vdW-DF2 gives chromic sulphate (R-3) a formation enthalpy of -1.52 eV atom⁻¹. In experiments on it, the formation enthalpy is -2950 kJ/mol, or -1.799 eV/atom (hexagonal, 298 K).

revPBE gives LiSn<sub>2</sub>As<sub>2</sub> (R-3m) a longitudinal sound velocity of 3.06 km/s, a shear-wave speed of 1.58 km/s and a characteristic Debye temperature Θ of 167 K.

optB86b-vdW predicts that dicalcium ferrite (Pnma) has an average volume per atom of 12.3 Å3/atom. In the lab, it shows a volume of 12.46 Å³/atom (300 K, diffraction).

revPBE+D3 gives zircon-type holmium vanadate (remark: 4f levels left out) a calculated E<sub>gap</sub> of 2.94 eV. When it is measured, the band gap is 3.79 eV (optical absorption).

vdW-DF-cx predicts that Na2B8O13 (P21/c) has an average volume per atom of 10.6 Å3/atom. In the lab, Na2B8O13 (P21/c) shows a volume of 10.60 Å³/atom (diffraction).

HSE06 predicts that Sn<sub>2</sub>Ta<sub>2</sub>O<sub>7</sub> (Fd-3m) has a unit-cell edge length a of 10.625 Å. When it is measured, a = 10.48 Å (pyrochlore).

MS2 predicts that NdB6 (Pm-3m) has an average volume per atom of 9.9 Å3/atom. When it is measured, the volume is 10.05 Å³/atom (diffraction).

rev-vdW-DF2 gives orthorhombic lithium gallium disulfide an average volume per atom of 20.1 Å3/atom. In the lab, LiGaS2 (Pna21) shows a volume of 20.01 Å³/atom (diffraction).

PBE+U gives BiMn<sub>2</sub>O<sub>5</sub> (Pbam) (remark: of the electrons alone, at long wavelengths) a n of 2.98 and a birefringence magnitude of 0.371.

HSE06 gives BiCu<sub>3</sub>O<sub>2</sub>(SeO<sub>3</sub>)<sub>2</sub>Cl (Pmmn) a formation enthalpy of -0.88 eV atom⁻¹.

BEEF-vdW predicts that SnP2S6 (R3) has a unit-cell edge length a of 6.154 Å and a c of 20.887 Å. Experimentally, SnP2S6 (R3) has a = 5.999, c = 19.424 Å (layered rhombohedral R3, hexagonal setting).

revPBE gives α-InCl (P213) (remark: it relaxed far from the starting structure) a formation enthalpy of -0.84 eV atom⁻¹. As measured, InCl (P213) has a formation enthalpy of -186 kJ/mol, or -0.964 eV/atom (cubic).